DFT results

crystal  space group  case  expt.  theory  remark  highest Γ-point phonon frequency [cm⁻¹]
rhombohedral Sb  R-3m  +1% biaxial strain in the (0001) plane  unstrained Sb (rhombohedral beta-antimony, R-3m): highest zone-centre phonon 150.1 cm⁻¹ (Raman microscopy)  DFT-PBE  without LO-TO splitting  144
full-Heusler LiIrGa2  -  external pressure of 9 GPa  -  DFT-PBEsol  without LO-TO splitting  417
rutile germania  -  -  highest zone-centre phonon 870 cm⁻¹ (rutile, single crystal, nonpolarized backscattering Raman)  rigid-ion Morse (force field)  without LO-TO splitting  975
HgZn2S3 (mercury zinc sulfide)  No. 119  -  -  DFT-PBEsol  without LO-TO splitting  310
rorisite (CaFCl)  -  biaxially strained by -1.5% in the (001) plane  -  DFT-PBEsol  without LO-TO splitting  349
AlNbC (aluminum niobium carbide)  No. 160  -  -  DFT-PBEsol  without LO-TO splitting  638
hexagonal close-packed rhenium  -  external pressure of 2 GPa  -  DFT-PBEsol  without LO-TO splitting  116
Ti3WAl2C2 (titanium tungsten aluminum carbide)  No. 156  -  -  DFT-PBEsol  without LO-TO splitting  700
α-magnesium antimonide  -  external pressure of 1 GPa  -  DFT-PBEsol  without LO-TO splitting  251
cesium hexachloroplumbate(IV)  No. 225  biaxially strained by -2.4% in the (001) plane  -  DFT-PBEsol  without LO-TO splitting  265
AlB2P2As  No. 119  -  -  DFT (LDA)  without LO-TO splitting  707
NaCl-type scandium arsenide  -  external pressure of 15 GPa  -  DFT-PBE  without LO-TO splitting  300